{"compound": "Mn4Fe8CoNi", "space_group": "C2, no. 5", "method": "SevenNet-0 (machine-learned potential)", "compression modulus [GPa]": 160}
{"compound": "(001)-oriented Ta2NbC3 surface", "space_group": "Cmcm, no. 63", "system": "4.4 Å thick", "method": "MACE-MPA-0 (machine-learned potential)", "γ_surf [J/m^2]": 1.89}
{"compound": "KAg3CdC6N6", "space_group": "P312, no. 149", "system": "neutral V_Ag, supercell size: 34 atoms", "method": "LDA", "net spin magnetic moment per cell [Bohr magnetons]": 1, "maximum site-projected spin moment [Bohr magnetons]": 0.232}
{"compound": "ZrSe2I2", "system": "Hf_Zr in a sheet, with 16.7% hafnium", "method": "HSE06", "vertical distance between the top and bottom atoms [Å]": 4.268, "doped-site bond distance d_avg, averaged over the 8 nearest neighbours [Å]": 2.861}
{"compound": "(100)-oriented GaAl4As4Sb surface", "space_group": "I-4m2, no. 119", "system": "8.2 Å thick", "method": "r2SCAN+rVV10", "theoretical VBM–CBM gap [eV]": 1.06}
{"compound": "WMoS4", "space_group": "Pc, no. 7", "method": "GLLB-SC", "theoretical direct gap Eg,dir [eV]": 2.104, "measured": "WMoS4 (alloy, P63/mmc): smallest direct gap 1.85 eV (photoluminescence)"}
{"compound": "(100)-oriented Sr2Ti2As2OF2 surface", "space_group": "I4/mmm, no. 139", "system": "4.0 Å thick", "method": "PBEsol", "γ_surf [J/m^2]": 0.97}
{"compound": "Ba6Mg2In", "space_group": "Fmmm", "system": "neutral Ba vacancy (next to 9 Ba, 1 In and 3 Mg), 27-atom cell", "method": "BEEF-vdW", "DOS within ~0.4 eV of EF [states/eV per atom]": 1.147}
{"compound": "BaPd2Al9", "space_group": "P6/mmm, no. 191", "system": "neutral V_Pd, 24-site supercell, all Δμ = 0 relative to the elemental phases", "method": "PBEsol", "defect formation enthalpy ΔHf [eV]": 1.99}
{"compound": "Pd4Au7", "space_group": "P-1, no. 2", "method": "PBEsol", "DOS within ~0.4 eV of EF [states/eV per atom]": 0.485}
{"compound": "MgYCu", "space_group": "C2/m, no. 12", "system": "Cd_Mg, substituted fraction x = 1/12", "method": "HSE06", "substitution energy [eV]": -0.38}
{"compound": "(100)-oriented Nb3MoCN2 surface", "space_group": "Immm, no. 71", "system": "10.9 Å thick", "method": "HSE06", "work function [eV]": 3.29}
{"compound": "MgZr3N4", "space_group": "I4/mmm, no. 139", "method": "r2SCAN", "DOS within ~0.4 eV of EF [states/eV per atom]": 0.212}
{"compound": "Al2Ti2GeO9", "space_group": "C2/m, no. 12", "method": "r2SCAN50", "theoretical largest gap near EF [eV]": 7.599, "theoretical energy gap between occupied and unoccupied states [eV]": 7.599}
{"compound": "Sc5PdGa4", "space_group": "P4/mmm", "system": "(110) surface, 9.4 Å film", "method": "BEEF-vdW", "DOS within ~0.2 eV of EF [states/eV per atom]": 0.839}
{"compound": "Pd13Ag3", "space_group": "Amm2, no. 38", "system": "neutral V_Pd (site 4 of 7), 32-atom host supercell, Pd-rich regime", "method": "AM05", "remark": "doubtful: it includes the strain energy of another functional's geometry", "defect formation enthalpy ΔHf [eV]": 1.69}